Simulation summary

GdSb₈(BF₄)₇F₃₆ (space group Pm) | r2SCAN+rVV10 | V/N: 12.9 Å³ per atom
Y₄O₄TeF₂ (space group I4/mmm) | DFT-r2SCAN | volumetric mass density: 5.53 g/cm³ | decomposition energy (negative if stable): 13 meV atom⁻¹ | cohesive energy E_c: 6.66 eV/atom
LuSc₂SbO₇ (space group Cmcm), Clᵢ | r2SCAN, against HSE06's band edges | E_C − E_D: 3.51 eV | acceptor ionization energy: 1.76 eV | depth of the deepest CTL from the closest band edge: 1.76 eV
ordered Pt₂Hg₀.₅Cd₀.₅B (space group I4̄2m) | DFT-PBEsol | volumetric mass density: 12.72 g/cm³ | decomposition energy (negative if stable): 106 meV atom⁻¹ | density of states at the Fermi level: 0.11 per eV per atom
manganese uranate (MnUO₄) (space group Imma) | r2SCAN+U | maximum atomic magnetic moment μ_max: 4.12 μ_B | magnetisation μ_0M: 0.74 T | lowest energy among non-FM spin configurations, referenced to FM: 6 meV per magnetic atom
Al₂TeO₆ (space group P4₂/mnm), (101)-oriented surface | band alignment in G0W0 (on r2SCAN's bands) (remark: about 1.1 eV more on a face of like energy) | quasiparticle ionisation energy (IE) from G_0W_0: 8.99 eV | E_vac − E_CBM (G0W0, most stable face): 3.64 eV
Li₄Zn₃S₅ (space group P4̄m2), (101)-oriented surface | DFT-r2SCAN | surface formation energy: 0.57 J/m²
K₂CuNbSe₄ (space group Fddd) | r2SCAN+rVV10 | bulk elastic modulus: 23 GPa
orthorhombic zinc germanium nitride (space group Pna2₁), element: N | r2SCAN, harmonic | r2SCAN rms vibrational amplitude of N per Cartesian direction at 298 K: 0.064 Å
PdWO₄ (space group C2/c) | r2SCAN+U | bulk elastic modulus: 20 GPa
YSc₂TlN (space group P4/mmm) | DFT-r2SCAN | calculated energy band gap: 0.00 eV
Rb₁₃NaMgGe₁₆ (space group P2₁/c) | HSEsol | calculated direct band gap: 1.98 eV | bandgap calculated with spin–orbit coupling (SOC): 1.98 eV | volumetric mass density: 3.43 g/cm³ | decomposition energy (negative if stable): 1 meV atom⁻¹
Be2Si3CN4 (space group Cmc21) | DFT-HSE06 | enthalpy of formation: -1.07 eV/atom
pyrochlore aluminum fluoride | DFT-r2SCAN | bulk elastic modulus: 83 GPa [measured: AlF3 (R-3c): bulk modulus = 53.06 GPa (powder, 295 K, diamond-anvil X-ray diffraction)]
Cd4(BH4)I7 (space group P3m1), (02-21) surface | r2SCAN+rVV10 (remark: perhaps lowered by a distortion) | surface formation energy: 0.25 J/m²
Zr₃Fe₅Al (space group P6₃/mmc) | DFT-r2SCAN | bulk elastic modulus: 131 GPa
Pb4La4Th5O20 (space group Cmcm) | DFT-r2SCAN | net magnetic moment μ: 0.00 μ_B/atom
Pd₄Sn (space group I4/m), (121)-oriented surface | the study of adsorption in HSE06 (starting from r2SCAN's structures) | E_ads(H) from HSE06: -0.63 eV | E_ads(S) from HSE06: -1.06 eV | difference in adsorption energies (H minus S) at the HSE06 level: 0.43 eV
strontium pyrotantalate (Sr₂Ta₂O₇) (space group Pnnm) | DFT-r2SCAN | net magnetic moment μ: 0.00 μ_B/atom
tungsten trioxide (WO₃) (space group Pbcm), element: Li | DFT-HSE06 | avg. E_bind per interstitial Li atom: 2.11 eV | mean lithium intercalation potential: 2.11 V | volume expansion upon Li insertion: -1.7 % | energy above competing phases after full Li insertion: 8 meV atom⁻¹ | calculated E_g after Li filling: 0.00 eV
TlTmHfSe₄ (space group P1̄), elements: metals | r2SCAN+rVV10 | lowest energy change on exchanging the positions of two dissimilar atoms: 0.11 eV
bismuth scandate (BiScO₃) (space group R3̄) | DFT-r2SCAN (remark: without LO-TO splitting) | highest phonon wavenumber at q = 0 (without LO–TO splitting): 692 1/cm
Th₂Ge₂SiTe (space group Amm2) | DFT-r2SCAN | V/N: 24.8 Å³ per atom
CaCu₄Zn₅In₂ (space group P4/mbm) | DFT-r2SCAN | net magnetic moment μ: 0.00 μ_B/atom